Calculations on CoIrAl6 (Cm) with PBEsol yield a net spin moment of 0.15 Bohr magnetons per atom.

With PBEsol, we obtain for the thallium mercury tin selenide Tl₂HgSnSe₄ (I-42m) a computed largest spacing between adjacent energy levels near the Fermi level of 0.301 eV and a computed E_gap (HOMO-LUMO) of 0.301 eV. Experiment gives it a band gap of 1.26 eV.

Calculations on substitutional indium on the palladium site in tantalum palladium sulfide Ta₂PdS₆ (C2/m) (1 in 5) with rVV10 yield a ΔE_sub of 0.65 eV.

Calculations on substitutional copper on the zinc site in beryllium zinc telluride Be₂ZnTe₃ (Cc) (1 in 6) with r2SCAN yield a ΔE_sub of 1.37 eV.

Calculations on Sr₂ZnAsBi (P2₁/m) with r2SCAN yield a computed largest spacing between adjacent energy levels near the Fermi level of 0.515 eV and a computed E_gap (HOMO-LUMO) of 0.515 eV.

Calculations on the (111) surface plane of nickel arsenide Ni₂As (Fm-3m) (6.2 Å film) with r2SCAN yield an average nearest-neighbor distance of 2.307 Å, a z_max − z_min of the slab's atomic positions of 3.759 Å and a shortest interatomic contact of 2.287 Å.

Calculations on substitutional gallium on the beryllium site in Sr₃BeN₂O (P4/mmm) (1 in 4) with r2SCAN+rVV10 yield a computed largest spacing between adjacent energy levels near the Fermi level of 0.989 eV and a computed E_gap (HOMO-LUMO) of 0.000 eV.

Calculations on substitutional platinum on the bismuth site in rhombohedral perovskite BiAlO₃ (1 in 8) with PET-OMat-S+D3(BJ) (machine-learned potential) yield a ΔE_sub of 4.51 eV.